First-principles data

[MACE-MPA-0 (machine-learned potential)] Ba2RuTaO6 (Fm-3m) (remark: without LO-TO splitting): highest-frequency Γ mode without LO–TO splitting = 721 1/cm
[MACE-MPA-0 (machine-learned potential)] CoCuAl₂ (No. 160), +2% equibiaxial strain in (101̄0): energy difference ΔE with respect to the unstrained lattice = 5.600 meV per atom, average of the two in-plane principal stresses (tension taken as positive) = 3.226 GPa
[PET-OMAD-S (machine-learned potential)] L21 LuAu₂In: V/N = 19.8 Å^3/atom; vs measured: volume = 19.84 Å³/atom (diffraction)
[MACE-MPA-0 (machine-learned potential)] VCo₄Si₁₀ (No. 139): lowest zone-centre optic mode frequency (negative when imaginary) = 96.82 1/cm
[PET-MAD-S 1.6 (machine-learned potential)] antiperovskite La₃AlN (No. 221), at 1 GPa: lowest zone-centre optic mode frequency (negative when imaginary) = 59.95 1/cm
[PET-OMat-S (machine-learned potential)] NbWSi₄ (No. 38): V/N = 14.5 Å^3/atom
[DFT-PBEsol] HfZrSi₂O₈ (No. 119), -4.5% equibiaxial strain in (001): out-of-plane strain ε⊥ for the (001) orientation = 3.597 %
[DFT-PBEsol] HfTiO₄ (No. 12) (remark: without LO-TO splitting): highest-frequency Γ mode without LO–TO splitting = 803 1/cm
[revPBE] EuB₆ (No. 221): magnetic moment = 0.97 μ_B/atom; vs measured: net moment = 1 μB/atom
[DFT-PBEsol] ZrPtGe₂ (No. 31): a = 4.074 Å, cell parameter along the b axis = 6.154 Å, lattice parameter c = 5.542 Å, density = 10.32 g cm⁻³, mean distance to the closest neighbouring atom = 2.586 Å, shortest Zr–neighbor distance in the first coordination shell = 2.746 Å
[HSE06@PBE] Sn₃GeO₄ (No. 8), uniaxial strain ∥ [001]: +1%: calculated lowest direct bandgap = 2.307 eV
[DFT-HSE06] pyrochlore Lu₂Sn₂O₇: calculated energy band gap = 4.37 eV
[HSE06@PBE] SnBi₄Te₇ (No. 164), +2.4% equibiaxial strain in (0001) (remark: doubtful: the step to a band edge, which was taken from another method's bands, may not hold here): calculated lowest direct bandgap = 0.401 eV
[DFT-r2SCAN] ZnSiO3 (Cm): calculated lowest direct bandgap = 1.687 eV
[MACE-MPA-0 (machine-learned potential)] FeCoB (No. 69): E_form = -0.27 eV per atom
[PET-MAD-S 1.6 (machine-learned potential)] Ga₃PAs₂ (No. 156): V/N = 21.9 Å^3/atom